Simulation summary

With WC, we obtain for Mg2RuH6 in #225 (remark: doubtful) a hole effective mass (harmonic mean over directions) of 7.956 mₑ.

With GGA-PBEsol, we obtain for CuAlS2 in #115 a static relative permittivity of 8.9. In the lab, CuAlS2 (I-42d) shows a static permittivity of 7.

Calculations on Cl in #64 (at p = 2 GPa) with BLYP+D3 (remark: without LO-TO splitting) yield a maximum zone-center phonon frequency (no LO-TO splitting) of 431 cm-1. As measured, Cl (Cmce) at ambient pressure has a highest zone-centre phonon of 540 cm⁻¹ (15 K, Raman spectroscopy).

Calculations on TiVC2 in #194 with rSCAN yield a D(E) averaged from about 0.2 eV below to about 0.2 eV above EF of 0.648 states/eV per atom.